hexagonal Zn<sub>3</sub>AlPAs<sub>2</sub> (P-6m2, hexagonal) was studied in r2SCAN, where its formation energy equals -0.09 eV per atom.

Within PBEsol, tetragonal ordered Rb<sub>0.5</sub>K<sub>0.5</sub>MgF<sub>3</sub> (P4/mmm, tetragonal) is found to have a formation energy of -3.31 eV per atom.

Within PBE, orthorhombic Hf<sub>3</sub>Ge<sub>3</sub>N<sub>8</sub> (Imm2, orthorhombic) (remark: doubtful: it includes the strain energy of another functional's geometry) is found to have a formation energy of -0.59 eV per atom.

Within PET-OMAD-S (machine-learned potential), rhombohedral Hf<sub>2</sub>Nb<sub>3</sub>N<sub>5</sub> (R-3m, rhombohedral) is found to have a formation energy of -1.48 eV per atom.

Within SevenNet-0+D3(BJ) (machine-learned potential), Li2Si2O5 (Ccc2) is found to have a formation energy of -2.71 eV per atom. In experiments on Li2Si2O5 (Ccc2), the formation enthalpy is -2.948 eV/atom (powder, 298.15 K, hydrofluoric acid solution calorimetry).

Within PBEsol, KAlZr2O6 (Amm2) (started as Cm) is found to have a formation energy of -2.88 eV per atom.

Within LDA, CdGeN2 (P3m1) is found to have a formation energy of 0.08 eV per atom.

monoclinic ordered Ga<sub>0.5</sub>Al<sub>0.5</sub>P<sub>0.25</sub>Sb<sub>0.75</sub> (Pm, monoclinic) was studied in PBE, where its formation energy equals -0.20 eV per atom.